DFT results

| Formula | Space group | Case | Functional | Result | experiment |
|---|---|---|---|---|---|
| CsRbCd<sub>2</sub>Al<sub>2</sub>Te<sub>6</sub> | C2/c | temperature: 300 | r2SCAN | κ<sub>L</sub> along the highest-κ direction at 300 K (r2SCAN, BTE) 0.40 W/(m K); r2SCAN-BTE orientationally averaged lattice thermal conductivity at 300 K in the isotopically pure limit 0.31 W/(m K); four-phonon scattering rate of heat-carrying phonons normalized to their total rate at 300 K (Boltzmann equation, r2SCAN functional) 26.1 %; phonon mean free path at which the normalized cumulative κ<sub>L</sub> reaches 0.5 (BTE with r2SCAN, T = 300 K) 2.2 nm; a-axis lattice thermal conductivity at 300 K (r2SCAN, phonon BTE) 0.40 W/(m K); phonon thermal conductivity along b at 300 K from r²SCAN Boltzmann transport calculations 0.37 W/(m K) | - |
| LaSc<sub>3</sub>Te<sub>6</sub> | C2/m | temperature: 300 | r2SCAN | κ<sub>L</sub> along the highest-κ direction at 300 K (r2SCAN, BTE) 3.31 W/(m K); r2SCAN-BTE orientationally averaged lattice thermal conductivity at 300 K in the isotopically pure limit 2.73 W/(m K); four-phonon scattering rate of heat-carrying phonons normalized to their total rate at 300 K (Boltzmann equation, r2SCAN functional) 5.0 %; phonon mean free path at which the normalized cumulative κ<sub>L</sub> reaches 0.5 (BTE with r2SCAN, T = 300 K) 38.8 nm; a-axis lattice thermal conductivity at 300 K (r2SCAN, phonon BTE) 3.30 W/(m K); phonon thermal conductivity along b at 300 K from r²SCAN Boltzmann transport calculations 2.77 W/(m K) | - |
| ordered Cd<sub>0.5</sub>Zn<sub>0.5</sub>Br<sub>2</sub> | I4<sub>1</sub>cd | temperature: 300 | r2SCAN+rVV10 | κ<sub>L</sub> along the highest-κ direction at 300 K (r2SCAN, BTE) 0.31 W/(m K); r2SCAN-BTE orientationally averaged lattice thermal conductivity at 300 K in the isotopically pure limit 0.29 W/(m K); four-phonon scattering rate of heat-carrying phonons normalized to their total rate at 300 K (Boltzmann equation, r2SCAN functional) 17.5 %; phonon mean free path at which the normalized cumulative κ<sub>L</sub> reaches 0.5 (BTE with r2SCAN, T = 300 K) 11.5 nm; a-axis lattice thermal conductivity at 300 K (r2SCAN, phonon BTE) 0.29 W/(m K); phonon thermal conductivity along b at 300 K from r²SCAN Boltzmann transport calculations 0.29 W/(m K) | - |
| LiCaAlSb<sub>2</sub> | P3m1 | temperature: 300, grain: 50 | r2SCAN | κ<sub>L</sub> along the highest-κ direction at 300 K (r2SCAN, BTE) 6.12 W/(m K); r2SCAN-BTE orientationally averaged lattice thermal conductivity at 300 K in the isotopically pure limit 5.51 W/(m K); four-phonon scattering rate of heat-carrying phonons normalized to their total rate at 300 K (Boltzmann equation, r2SCAN functional) 8.4 %; phonon mean free path at which the normalized cumulative κ<sub>L</sub> reaches 0.5 (BTE with r2SCAN, T = 300 K) 43.0 nm; a-axis lattice thermal conductivity at 300 K (r2SCAN, phonon BTE) 6.12 W/(m K); phonon thermal conductivity along b at 300 K from r²SCAN Boltzmann transport calculations 6.12 W/(m K) | - |
| Mg<sub>2</sub>GeSiN<sub>4</sub> | Pmn2<sub>1</sub> | - | r2SCAN | κ<sub>L</sub> along the highest-κ direction at 300 K (r2SCAN, BTE) 74.98 W/(m K) | - |
| rhombohedral perovskite LaAlO<sub>3</sub> | - | temperature: 300 | r2SCAN | κ<sub>L</sub> along the highest-κ direction at 300 K (r2SCAN, BTE) 11.24 W/(m K); r2SCAN-BTE orientationally averaged lattice thermal conductivity at 300 K in the isotopically pure limit 10.03 W/(m K); four-phonon scattering rate of heat-carrying phonons normalized to their total rate at 300 K (Boltzmann equation, r2SCAN functional) 10.1 %; phonon mean free path at which the normalized cumulative κ<sub>L</sub> reaches 0.5 (BTE with r2SCAN, T = 300 K) 4.2 nm; a-axis lattice thermal conductivity at 300 K (r2SCAN, phonon BTE) 9.41 W/(m K); phonon thermal conductivity along b at 300 K from r²SCAN Boltzmann transport calculations 9.41 W/(m K) | thermal conductivity 9 W/(m K) (295 K) |
| Ca2ZnAs2 | Cmc21 | - | r2SCAN | κ<sub>L</sub> along the highest-κ direction at 300 K (r2SCAN, BTE) 3.43 W/(m K) | - |
| CdAsP | I2<sub>1</sub>2<sub>1</sub>2<sub>1</sub> | temperature: 300 | r2SCAN | κ<sub>L</sub> along the highest-κ direction at 300 K (r2SCAN, BTE) 5.58 W/(m K); r2SCAN-BTE orientationally averaged lattice thermal conductivity at 300 K in the isotopically pure limit 4.26 W/(m K); four-phonon scattering rate of heat-carrying phonons normalized to their total rate at 300 K (Boltzmann equation, r2SCAN functional) 7.6 %; phonon mean free path at which the normalized cumulative κ<sub>L</sub> reaches 0.5 (BTE with r2SCAN, T = 300 K) 71.0 nm; a-axis lattice thermal conductivity at 300 K (r2SCAN, phonon BTE) 3.14 W/(m K); phonon thermal conductivity along b at 300 K from r²SCAN Boltzmann transport calculations 3.94 W/(m K) | - |